Simulation summary

crystal	symmetry	system	theory	valence band maximum below the vacuum level [eV]	expt.
ordered W$_{0.5}$Mo$_{0.5}$O$_2$	No. 8	atomically thin sheet, 2-layer-thick film	HSE06@PBE	6.73	-
NaNbSeS (11$\bar{2}$0) surface	No. 187	8.5 Å thick film	LDA	3.92	-
rutile titanium dioxide (110) surface	-	9.7 Å thick film	PBE	7.49	ionisation energy = 8.2 eV ((110) face)
Ge2NI	Pmn21	sheet, 2 layers	PBE	4.94	-
BiSb3S2Te4	Cm	(010) surface, 8.3 Å film	r²SCAN+D3(BJ)	5.10	-
tantalum pentoxide (010) surface	No. 65	19.5 Å thick film	r2SCAN	5.87	-
aluminum niobate (010) surface	No. 60	11.3 Å thick film	r2SCAN	7.10	-
ordered NaTa$_{0.5}$Nb$_{0.5}$O$_3$ (11$\bar{2}$0) surface	No. 148	11.0 Å thick film	PBE	6.56	-